DFT results

At the PBEsol level, tetragonal ordered SnS0.5Se0.5 (space group P4/nmm, No. 129) shows a computed band gap of 0.00 eV.

Measurements on unstrained NaBr (phase not stated) find a band gap of 7.13 eV (single crystal, 78 K, reflection spectra). At the PBEsol0 level, cubic NaBr (space group Fm-3m, No. 225) (with the lattice vectors of NaCl) shows a computed band gap of 6.65 eV.

At the PBEsol level, tetragonal Al2NiRu (space group P4/mmm, No. 123) (+2.4% [001] uniaxial strain) shows a computed band gap of 0.00 eV.

According to LDA, NbTiO4 (space group P4/mmm) (+1.6% uniaxial strain along [001]) has a computed band gap of 0.00 eV.

At the r2SCAN level, CdZn (space group Fd-3m) shows a computed band gap of 0.00 eV.

According to PBE, tetragonal CdPbSe2 (space group P4/mmm, No. 123) (under an applied pressure of 1.5 GPa) has a computed band gap of 0.00 eV.

At the r2SCAN level, orthorhombic ordered W0.75Mo0.25Si2 (space group Cmmm, No. 65) ((100) in-plane biaxial strain of +1%, no out-of-plane cell relaxation) shows a computed band gap of 0.00 eV.

At the PBE level, cubic PbGe (space group F-43m, No. 216) ((110) biaxial strain, ε = +2.25%) shows a computed band gap of 0.00 eV.

According to HSE06@PBE, monoclinic CsH2SbO4 (space group P2_1, No. 4) ((001) biaxial strain, ε = -0.75%) has a computed band gap of 4.50 eV.

At the PBEsol level, Al3PAs2 (space group Cc) shows a computed band gap of 1.34 eV.

As measured, SrTiO3 (Pm-3m) has a band gap of 3.3 eV (perovskite). According to PBE, cubic SrTiO3 (space group Pm-3m) has a computed band gap of 1.85 eV.

In experiments on SrIBr (Pnma) at ambient pressure, the optical gap is 5.7 eV (78 K). According to WC, SrIBr (space group P4/nmm) (at 1 GPa) has a computed band gap of 3.06 eV.

At the PBE level, hexagonal Sn6SiO8 (space group P6_3mc, No. 186) shows a computed band gap of 1.89 eV.

According to HSE06, a sheet of MoS2 (+1.5% uniaxial strain in its plane, at right angles to a shortest lattice vector) has a computed band gap of 2.03 eV.

According to PW91, tetragonal Ni3PdCo3Fe (space group P-4m2, No. 115) has a computed band gap of 0.00 eV.

At the PBE0@PBE level, a free-standing 2D crystal of Sn5CdO6 shows a computed band gap of 3.09 eV.